Calculated properties

formula & symmetry & theory & remark & result & measured \\
\hline
CoCr$_3$O$_{12}$Rh & P$\bar{1}$, no. 2 & r2SCAN+U & - & largest atomic moment 2.61 μB; magnetisation 0.19 T; lead of parallel spins over the best other order 5 meV per magnetic atom & - \\
Al$_7$Co$_9$ & Pm$\bar{3}$m, no. 221 & DFT-r2SCAN & - & largest atomic moment 2.25 μB; magnetisation 0.00 T; size of the spin polarisation at Fermi level 0.00 %; lead of parallel spins over the best other order -6 meV per magnetic atom & - \\
FeGeO3F & Amm2 & r2SCAN+U & - & largest atomic moment 3.90 μB; magnetisation 0.00 T; lead of parallel spins over the best other order -56 meV per magnetic atom & - \\
Mn3Te & Cmcm & DFT-r2SCAN & the magnetic order is undecided & largest atomic moment 4.25 μB; magnetisation 0.45 T; size of the spin polarisation at Fermi level 41 %; lead of parallel spins over the best other order -106 meV per magnetic atom & - \\
OV & Pmmn, no. 59 & DFT-r2SCAN & - & largest atomic moment 2.05 μB; magnetisation 0.00 T; lead of parallel spins over the best other order -455 meV per magnetic atom & - \\
MnO$_3$Ti & R3c, no. 161 & r2SCAN+U & - & largest atomic moment 4.17 μB; magnetisation 0.00 T; lead of parallel spins over the best other order -21 meV per magnetic atom & ordered moment = 3.9 μB (for Mn, 2 K, neutron diffraction) \\
α-VIr & Cmmm & DFT-r2SCAN & the magnetic order is undecided & largest atomic moment 0.28 μB; magnetisation 0.00 T; size of the spin polarisation at Fermi level 0.00 %; lead of parallel spins over the best other order -1 meV per magnetic atom & - \\
CuO$_2$Pd & Pmna, no. 53 & r2SCAN+U & - & largest atomic moment 0.64 μB; magnetisation 0.00 T; lead of parallel spins over the best other order -32 meV per magnetic atom & - \\
Cu$_2$O$_{12}$Ta$_2$Ti$_2$Zn & P222, no. 16 & r2SCAN+U & the magnetic order is undecided & largest atomic moment 0.70 μB; magnetisation 0.00 T; lead of parallel spins over the best other order -2 meV per magnetic atom & - \\
Fe$_3$Pd$_2$ & P4/mmm, no. 123 & DFT-r2SCAN & the magnetic order is undecided & largest atomic moment 3.43 μB; magnetisation 1.64 T; size of the spin polarisation at Fermi level 61 %; lead of parallel spins over the best other order 4 meV per magnetic atom & - \\
CoCuPd$_2$ & P$\bar{6}$m2, no. 187 & DFT-r2SCAN & - & largest atomic moment 2.21 μB; magnetisation 0.54 T; size of the spin polarisation at Fermi level 67 %; lead of parallel spins over the best other order 13 meV per magnetic atom & - \\
LiCuRu4O8 & F-43m & DFT-r2SCAN & - & largest atomic moment 0.95 μB; magnetisation 0.47 T; size of the spin polarisation at Fermi level 91 %; lead of parallel spins over the best other order 10 meV per magnetic atom & - \\
CoBe2 & P-62m & DFT-r2SCAN & the magnetic order is undecided & largest atomic moment 1.15 μB; magnetisation 0.48 T; size of the spin polarisation at Fermi level 5 %; lead of parallel spins over the best other order 1 meV per magnetic atom & - \\
Cu$_5$O$_8$V$_2$ & P$\bar{1}$, no. 2 & r2SCAN+U & the magnetic order is undecided & largest atomic moment 0.62 μB; magnetisation 0.06 T; lead of parallel spins over the best other order 0.0 meV per magnetic atom & - \\
Fe$_2$O$_5$Pt & C2/c, no. 15 & r2SCAN+U & - & largest atomic moment 3.83 μB; magnetisation 0.00 T; lead of parallel spins over the best other order -159 meV per magnetic atom & - \\
Fe2Sb2O(CO2)2F14 & P1 & r2SCAN+U+rVV10 & - & largest atomic moment 3.76 μB; magnetisation 0.00 T; lead of parallel spins over the best other order -218 meV per magnetic atom & - \\
FeO$_4$Rh$_2$ & I4$_1$/amd, no. 141 & r2SCAN+U & - & largest atomic moment 3.34 μB; lead of parallel spins over the best other order -6.3 meV per magnetic atom & - \\
WMoO4 & I41md & r2SCAN+U & - & largest atomic moment 1.65 μB; magnetisation 0.66 T; lead of parallel spins over the best other order 12 meV per magnetic atom & - \\
Gd$_2$O$_9$Si$_3$ & P6$_3$/mcm, no. 193 & DFT-r2SCAN & - & largest atomic moment 6.88 μB; magnetisation 0.00 T; lead of parallel spins over the best other order -2 meV per magnetic atom & - \\
LuNi2O4 & Fd-3m & DFT-r2SCAN & - & largest atomic moment 1.33 μB; magnetisation 0.45 T; size of the spin polarisation at Fermi level 100 %; lead of parallel spins over the best other order 16 meV per magnetic atom & - \\
Cu$_2$FeGeS$_4$ & I$\bar{4}$2m, no. 121 & r2SCAN+U & - & largest atomic moment 3.41 μB; magnetisation 0.00 T; lead of parallel spins over the best other order -4 meV per magnetic atom & ordered moment = 3.5 μB (for Fe, give or take 0.3, at 4.2 K, by neutron diffraction, on a powder) \\
ScCo4Cd & F-43m & DFT-r2SCAN & - & largest atomic moment 1.80 μB; magnetisation 0.85 T; size of the spin polarisation at Fermi level 50 %; lead of parallel spins over the best other order 69 meV per magnetic atom & - \\
FePPd & P4/nmm, no. 129 & DFT-r2SCAN & - & largest atomic moment 2.10 μB; magnetisation 0.00 T; size of the spin polarisation at Fermi level 0.00 %; lead of parallel spins over the best other order -222 meV per magnetic atom & - \\
Mn17Fe12 & I-43m & DFT-r2SCAN & - & largest atomic moment 3.74 μB; magnetisation 0.18 T; size of the spin polarisation at Fermi level 5 % & - \\